Calculated properties

PBE gives ordered CaHf0.5Zr0.5S3 (R3, #146) (4 GPa) a lattice parameter along the a axis of 6.682 angstrom, a c-axis length of 17.60 angstrom, a mass density of 3.970 g/cm^3, an average nearest-neighbor distance ⟨d_NN⟩ of 2.567 angstrom, a d_min(Ca–first shell) of 2.674 angstrom and a longest Ca–X distance (X = first-shell neighbor) of 2.849 angstrom.
WC predicts that an isolated sheet of GeSb2Se2Te2 (remark: doubtful: the k-points may have missed a band edge, or a crossing of bands) has an electron affinity χ of 5.18 eV.
In experiments on Ta2O5 (phase not stated), the formation enthalpy is -2099.6 kJ/mol. PBE predicts that Ta2O5 (tantalum oxide) (Cmmm, #65) has a formation energy from the elements of -2.97 eV per atom.
PBEsol gives NbTa2MoC4 (niobium tantalum molybdenum carbide) (Cmm2, #35) an average volume per atom of 11.1 A^3/atom.
LDA predicts that CuMnSe2 (copper manganese selenide) (R-3m, #166) has a magnetic moment of 1.00 μ_B/atom.
PBEsol gives CaSc2ZrO6 (calcium scandium zirconium oxide) (I-42m, #121) a harmonic mean of the directional hole effective masses of 1.071 mₑ.
LDA predicts that zinc-blende GaSb (F-43m, #216) has an average volume per atom of 27.8 A^3/atom.
rev-vdW-DF2 gives PbCdSe2 (lead cadmium selenide) (Cm, #8) a lattice parameter along the a axis of 12.06 angstrom, a lattice constant b of 4.095 angstrom, a c-axis length of 4.320 angstrom, a mass density of 7.431 g/cm^3, an average nearest-neighbor distance ⟨d_NN⟩ of 2.795 angstrom and a cell angle beta (conventional cell) of 90.30 deg.
PBEsol predicts that Li2ScTa intermetallic (Pmm2, #25) (ε_[100] = +0.75%, uniaxial) (remark: doubtful: the average over energy may be far from the value at the Fermi level itself, and can even change the other way) has a N(E) within ~0.2 eV of E_F of 0.803 states/eV per atom.
r2SCAN predicts that L12 TaCo3 (Pm-3m) (at 3 GPa) has a N(E) within ~0.2 eV of E_F of 0.678 states/eV per atom and an average electron speed at the Fermi level of 3.038 10⁵ m/s.
LDA gives PbSiGe2 (P3m1) (+1.5% biaxial strain in the (0001) plane) a DOS(E_F) of 0.259 states/eV per atom.
When AlAs (F-43m) is measured, the volume is 22.67 Å³/atom (diffraction). MS2 predicts that wurtzite AlAs (P63mc) has an average volume per atom of 23.0 A^3/atom.
Experimentally, MoO2 (P21/c) has a formation enthalpy of -142.8 kcal/mol. SCAN predicts that MoO2 (Fd-3m) (remark: doubtful: it includes the strain energy of another functional's geometry) has a formation energy from the elements of -1.69 eV per atom.
PBE predicts that CdZnSSe (Pmm2) (+1.6% uniaxial strain along [001], other dimensions held) (remark: doubtful) has a one-third of the trace of the high-frequency dielectric tensor of 7.049 and a polarization-averaged long-wavelength refractive index of 2.655.
PBEsol predicts that SnSi2C3 (Cmc21) has a harmonic mean of the directional hole effective masses of 0.628 mₑ, a Voigt–Reuss–Hill shear modulus of 144.7 GPa, a Hill Young's modulus E_H of 346.6 GPa, a Poisson's ratio (Voigt–Reuss–Hill average) of 0.198 and an empirically estimated Vickers hardness of 21.84 GPa.
GFN1-xTB (tight binding) predicts that wurtzite AlP (P63mc) (-1% uniaxial strain along [1-100]) has an average volume per atom of 21.4 A^3/atom.